DFT results

According to DFT-HSE06, Ba2AgAu4As3 (P-4m2) (with the lattice vectors of Ba2AgAu4Sb3) has a computed band gap of 0.00 eV.

According to PET-OMAD-S (machine-learned potential), Cd8S6SeTe (R3m) has a bulk modulus of 56 GPa.

According to WC, LiYS2 (I41/amd) (remark: without LO-TO splitting) has a highest zone-center phonon of 296 cm⁻¹.

According to DFT-HSE06, Ti2ZrNi (P4/mmm) has an elastic constant C13 of 94.48 GPa, an elastic constant C33 of 173.6 GPa, an elastic constant C44 of 60.34 GPa, a Poisson's ratio (Hill average) of 0.304, a longitudinal speed of sound in a polycrystal of 5.773 km/s and a transverse speed of sound in a polycrystal of 3.063 km/s.

According to DFT (LDA), CaZnMg2O4 (Pmm2) has a computed band gap of 2.78 eV.

According to DFT-r2SCAN, 3C-silver (-0.8% uniaxial deformation along [111]) has a density of states within about 0.2 eV of the Fermi level of 0.257 states/eV per atom, a mean Fermi velocity of 14.75 10⁵ m/s, a Drude plasma energy (mean over directions) of 9.333 eV, a Drude plasma energy (in the basal plane) of 9.316 eV, a Drude plasma energy (along c) of 9.367 eV and a resistivity times mean free path, ρλ (mean over directions) of 8.527 10⁻¹⁶ Ω m². As measured, unstrained Ag (Fm-3m) has a plasma energy of 9.01 eV, a plasma energy of 9.1 eV (Drude, interband term separate) and a plasma energy of 9.2 eV (optical constants).

According to DFT-r2SCAN, CuAgGaAlO4 (I-4) (remark: doubtful: the cell and its end members may not have kept one structure) has an energy of mixing from Ag2GaAlO4 and Cu2GaAlO4 in the I-4 structure of 20.87 meV/atom.

According to PBEsol+D3(BJ), NiAs-type MgTe (P63/mmc) has a volume of 25.1 Å³ per atom. Experiment gives MgTe (P63mc) a volume of 32.42 Å³/atom (diffraction).

At the DFT-r2SCAN level, NaBaAgSnS4 (I-4) (at 2 GPa) shows a lattice constant a of 7.050 Å, a lattice constant c of 7.938 Å, a density of 4.336 g/cm³, a mean distance to the nearest neighbour of 2.561 Å, a shortest distance from Ba to its first shell of neighbours of 3.283 Å and a longest distance from Ba to its first shell of neighbours of 3.302 Å.

According to DFT-PBEsol, Ta3C2 (R-3c) has a lowest optical phonon at the zone centre (negative if imaginary) of 121.9 cm⁻¹, a resistivity from phonons at 300 K (in the basal plane) of 61.95 μΩ cm, a resistivity from phonons at 300 K (along c) of 27.99 μΩ cm, an electron-phonon coupling constant λ of 0.729 and an electrons' mean free path at 300 K of 3.092 nm.

According to DFT-HSE06, KAlS2 (R-3m) (remark: without LO-TO splitting) has a highest zone-center phonon of 430 cm⁻¹.

At the PBEsol+U level, tetragonal copper nitroprusside (FeCuC5N6O) (biaxially strained by +2.4% in the (001) plane) shows a largest spin moment on one atom of 0.765 μB.

At the DFT-HSE06 level, VSiC2 (Pmn2_1) (with the lattice vectors of WSiC2) shows a density of states within about 0.2 eV of the Fermi level of 0.093 states/eV per atom, a spin polarisation near the Fermi level of 99.92 % and a largest spin moment on one atom of 0.967 μB.

According to DFT-PBEsol, Nb2MoCo (P4/mmm) (uniaxial [001] strain of +3.6%, laterally clamped) (remark: without LO-TO splitting) has a highest zone-center phonon of 231 cm⁻¹.

According to DFT-HSE06, TiNbZr4Zn6 (I4/mmm) (remark: doubtful: the cell and its end members may not have kept one structure) has an energy of mixing from TiZr2Zn3 and NbZr2Zn3 in the P4/mmm structure of 6.873 meV/atom.

At the r2SCAN+rVV10 level, alpha′-Ag3In (Pm-3m) (+3.6% shear strain between [110] and [001]) shows a computed band gap of 0.00 eV.

According to DFT-PBEsol, half-Heusler NbIrGe (F-43m) (remark: doubtful) has a static dielectric constant of 29.9.

According to DFT-PBEsol, CaAlAs (I4/mmm) has a formation energy of -0.65 eV per atom.

According to DFT-PBEsol, Ti2CuGe (P4/mmm) (biaxially strained by +0.5% in the (001) plane) has a volume of 14.4 Å³ per atom.

At the DFT-HSE06 level, AgInSn (P4_2/mmc) shows a formation energy of 0.02 eV per atom.

According to DFT-HSE06, LaLuNb2O8 (Cm) (-2% biaxial strain in the (001) plane) has a computed band gap of 4.52 eV.

According to DFT-HSE06, TaPd3 (Fmmm) has a volume of 15.1 Å³ per atom. Experiment gives TaPd3 (I4/mmm) a volume of 15.01 Å³/atom (diffraction).

According to evGW0@r2SCAN, calcite CaCO3 (R-3c) (+2.25% biaxial strain in the (10-10) plane, other dimensions held) has a computed smallest direct gap of 8.525 eV.

At the DFT-HSE06 level, CaLaSi2 (Cmcm) shows a computed band gap of 0.00 eV.

At the DFT-PBEsol level, Ga2AsBi (I-42d) shows a bulk modulus of 53 GPa.

According to DFT-r2SCAN, Ta5Pd2 (I4/mmm) (under biaxial strain of +2.4% in the (001) plane, other dimensions fixed) has a computed band gap of 0.00 eV.

According to DFT-PBEsol, Co7Au (Fm-3m) has a density of states within about 0.2 eV of the Fermi level of 1.210 states/eV per atom, a spin polarisation near the Fermi level of -76.90 %, a shear modulus (Hill average) of 103.6 GPa, a Young's modulus (Hill average) of 269.9 GPa, an elastic constant C11 of 303.6 GPa and an elastic constant C12 of 190.2 GPa.

At the DFT-r2SCAN level, TaNbWMo (I4/mmm) shows a lowest optical phonon at the zone centre (negative if imaginary) of 117.8 cm⁻¹.

At the DFT-PBEsol level, Ga3B3As4Sb2 (P3m1) shows a bulk modulus of 82 GPa.

At the DFT-HSE06 level, CaAg5Si (P4/mmm) (with the lattice vectors of CaPd5Si) shows a density of states within about 0.2 eV of the Fermi level of 0.305 states/eV per atom.

At the DFT (LDA) level, InAl2GaAs2Sb2 (Pm) shows a volume of 26.5 Å³ per atom.

At the DFT (LDA) level, CsCu2BiCl6 (R-3) shows a formation energy of -1.10 eV per atom.